DFT results

[HSE] Tl3Y5O12 in P6_3mc: computed energy band gap = 2.69 eV
[GGA-PBEsol] YTiSi in P4/nmm: mean formation energy of a set of vacancies = 2.57 eV
[r²SCAN] ZrCo4B4 in P4_2/n: volume = 9.2 A^3/atom
[r²SCAN] NiTh2O4 in P-3m1: E_form = -3.51 eV/atom
[r²SCAN] Fe3Co4Al in R-3m: volume = 11.4 A^3/atom
[HSE] Ga2AlS4 in P-3m1: computed Eg^dir = 2.60 eV, computed band gap including spin-orbit coupling = 2.36 eV
[r²SCAN] Ta8W7As4 in I4/mmm: mass density = 15.55 g/cm^3, ΔE vs. competing phases = 91 meV per atom, cohesive energy (E_coh) = 7.14 eV/atom, DOS at the Fermi level = 0.33 per eV per atom
[r²SCAN] TaNb2AuC2S in P3m1: volume = 14.3 A^3/atom
[GGA-PBEsol] ReGeSb in P4/nmm: net magnetization = 0.00 μB per atom
[r²SCAN] InTaN2 in Pbca: volume = 17.6 A^3/atom
[r²SCAN] Hf2SbN in P6_3/mmc: E_form = -1.07 eV/atom
[GGA-PBEsol] Lu5W2N5 in I4/mmm, compare: mixture: volume V from the PBE functional revised for solids (PBEsol) = 13.52 A^3/atom, PBEsol formation enthalpy ΔHf at 0 K = -1.548 eV/atom
[r2SCAN+rVV10] Ta8Mo4SbSe23 in Cm: net magnetization = 0.00 μB per atom
[r²SCAN] VCoRu3Al3 in R-3m: mass density = 7.99 g/cm^3, ΔE vs. competing phases = 42 meV per atom, cohesive energy (E_coh) = 5.53 eV/atom, DOS at the Fermi level = 0.46 per eV per atom
[HSE] NaBaGeTaO6 in F-43m: net magnetization = 0.00 μB per atom
[r2SCAN+rVV10] Mg10(CN2)9BrCl in P3m1: interlayer sliding barrier = 0.83 meV Å⁻²
[r²SCAN] LiMn2Si2Te6 in P-31c: E_form = -0.39 eV/atom
[HSE] Rb2K2OCl2 in I4/mmm: computed energy band gap = 2.13 eV
[r2SCAN+U+rVV10] Cu14MgO16 in P-1: bulk modulus = 121 GPa
[r²SCAN] NaAlO2 in Cm: E_form = -2.79 eV/atom; vs measured: NaAlO2 (Pna21): formation enthalpy -1130 kJ/mol (298 K, thermochemical tables)
[BEEF-vdW, on RPBE's structures] Ca2RhCu3 in R-3m, (10-11) surface: E_ads(H) from BEEF-vdW = -0.38 eV, adsorption energy ΔE_ads of CO calculated with the BEEF-vdW functional = -1.65 eV, BEEF-vdW adsorption energy of H relative to that of CO = 1.27 eV
[r²SCAN] Tl2Ge2O7 in Fd-3m: bulk modulus = 208 GPa
[r²SCAN] Eu6TeO12 in R-3: volume = 14.4 A^3/atom
[a search for hops corrected in HSE06 (with a learned potential, which alone relaxed some or all structures)] Sr2ScNbO6 in P2_1/c: 3D migration barrier of interstitial H (HSE06) = 0.43 eV